Relaxed structures from a DFT study of N on P's site in BP (F-43m)

They can include metastable forms and reference structures, such as a clean host or a free molecule. Learned potentials proposed many of the starting structures, and made any amorphous part.

A periodic cell (B27NP26, charge -1, net moment 1 μB), relaxed in r2SCAN with forces of up to 0.28 eV/Å left:
54
Lattice="-6.8043 0 6.8043 0 6.8043 6.8043 -6.8043 6.8043 0" pbc="T T T"
B -2.274 4.527 2.255
P -5.69 5.721 3.343
P -7.887 7.915 3.341
P -3.405 3.398 3.388
B -2.276 2.257 4.522
B -4.548 4.526 4.522
B -0.004 4.509 4.51
B -6.813 6.794 4.53
B -2.295 6.799 4.51
P -3.414 5.655 5.648
P -7.951 10.194 5.648
P -5.681 3.359 5.707
P -7.939 5.667 5.663
P -10.247 7.925 5.706
P -5.672 7.935 5.655
B -0.12 6.687 6.704
B -6.811 4.53 6.793
B -2.296 4.506 6.795
B -9.076 6.796 6.793
B -4.541 6.796 6.797
B -6.811 9.066 6.797
B -11.448 8.962 7.031
P -7.893 3.354 7.914
P -10.25 5.715 7.916
P -5.67 5.661 7.931
P -7.946 7.937 7.931
P -3.401 7.929 7.926
P -10.224 10.187 7.947
P -5.678 10.207 7.926
P -7.958 12.455 7.9
N -12.291 8.121 8.096
B -11.456 7.018 8.955
B -13.397 8.951 8.952
B -6.81 6.797 9.068
B -9.069 9.081 9.084
B -4.542 9.066 9.066
B -11.332 11.341 9.084
B -6.819 11.348 9.061
B -9.066 13.592 9.062
P -7.95 5.657 10.19
P -10.226 7.947 10.182
P -5.676 7.932 10.204
P -12.465 10.185 10.183
P -7.933 10.205 10.203
P -10.208 12.478 10.203
B -11.334 9.078 11.344
B -9.074 11.337 11.341
B -6.815 9.061 11.352
B -11.35 13.597 11.353
P -7.953 7.911 12.459
P -10.208 10.205 12.475
P -12.501 12.461 12.461
B -9.067 9.061 13.599
B -11.35 11.347 13.6

A periodic cell (B27NP26, charge -1, net moment 1 μB), relaxed in HSE06 with forces of up to 0.30 eV/Å left:
54
Lattice="-6.8043 0 6.8043 0 6.8043 6.8043 -6.8043 6.8043 0" pbc="T T T"
B -2.274 4.528 2.256
P -5.686 5.721 3.337
P -7.887 7.92 3.336
P -3.407 3.396 3.388
B -2.273 2.255 4.524
B -9.072 4.535 4.538
B -4.549 4.529 4.525
B -6.812 6.796 4.528
B -2.298 6.801 4.507
B -6.805 11.31 4.508
P -5.675 3.356 5.708
P -7.938 5.669 5.661
P -3.413 5.658 5.651
P -10.25 7.931 5.708
P -5.673 7.934 5.656
P -7.949 10.196 5.651
B -0.121 6.685 6.7
B -6.81 4.529 6.796
B -2.299 4.504 6.799
B -9.076 6.796 6.796
B -4.541 6.797 6.8
B -6.81 9.067 6.799
B -11.457 8.954 7.035
P -7.891 3.352 7.921
P -10.254 5.717 7.921
P -5.671 5.661 7.929
P -7.945 7.936 7.929
P -3.4 7.931 7.926
P -10.228 10.182 7.946
P -5.676 10.208 7.926
P -7.961 12.452 7.9
N -12.293 8.119 8.097
B -13.393 8.944 8.947
B -11.463 7.022 8.95
B -6.809 6.798 9.069
B -9.066 9.081 9.083
B -4.543 9.065 9.067
B -11.331 11.344 9.083
B -6.819 11.346 9.061
B -9.067 13.593 9.062
P -7.947 5.659 10.189
P -10.228 7.95 10.177
P -5.675 7.932 10.205
P -12.464 10.183 10.177
P -7.932 10.206 10.204
P -10.206 12.479 10.204
B -11.336 9.077 11.347
B -6.814 9.061 11.354
B -11.349 13.599 11.354
P -7.957 7.912 12.455
P -10.206 10.206 12.471
P -12.499 12.458 12.457
B -9.066 9.062 13.601
B -11.349 11.346 13.602

A periodic cell (B27NP26, charge -1, net moment 1 μB), relaxed in DD-RSH-CAM with forces of up to 0.17 eV/Å left:
54
Lattice="-6.8043 0 6.8043 0 6.8043 6.8043 -6.8043 6.8043 0" pbc="T T T"
B -2.274 4.527 2.254
P -5.686 5.726 3.336
P -7.883 7.919 3.334
P -3.405 3.398 3.387
B -2.275 2.254 4.524
B -9.073 4.534 4.538
B -4.551 4.526 4.524
B -0.002 4.507 4.509
B -6.811 6.796 4.534
B -2.297 6.801 4.508
P -3.414 5.657 5.648
P -7.95 10.194 5.648
P -5.678 3.352 5.71
P -7.94 5.667 5.661
P -10.253 7.929 5.71
P -5.67 7.937 5.655
B -0.115 6.691 6.707
B -6.808 4.533 6.798
B -2.299 4.504 6.796
B -9.073 6.799 6.798
B -4.541 6.796 6.798
B -6.811 9.067 6.799
B -2.262 9.059 6.799
B -4.547 11.347 6.8
B -11.465 8.946 7.048
P -7.888 3.349 7.917
P -10.255 5.72 7.918
P -5.668 5.663 7.931
P -7.944 7.939 7.931
P -3.402 7.929 7.925
P -10.228 10.182 7.947
P -5.678 10.206 7.925
P -7.962 12.45 7.901
N -12.299 8.114 8.092
B -11.473 7.034 8.942
B -13.382 8.935 8.939
B -6.81 6.796 9.069
B -9.065 9.081 9.086
B -4.542 9.065 9.068
B -11.331 11.344 9.086
B -6.816 11.347 9.062
B -9.066 13.594 9.062
P -7.949 5.658 10.188
P -10.229 7.949 10.175
P -5.676 7.931 10.201
P -12.464 10.182 10.176
P -7.931 10.209 10.203
P -10.204 12.48 10.204
B -11.332 9.079 11.349
B -6.814 9.06 11.352
B -11.35 13.599 11.353
P -7.956 7.914 12.454
P -10.204 10.209 12.475
P -12.497 12.458 12.456
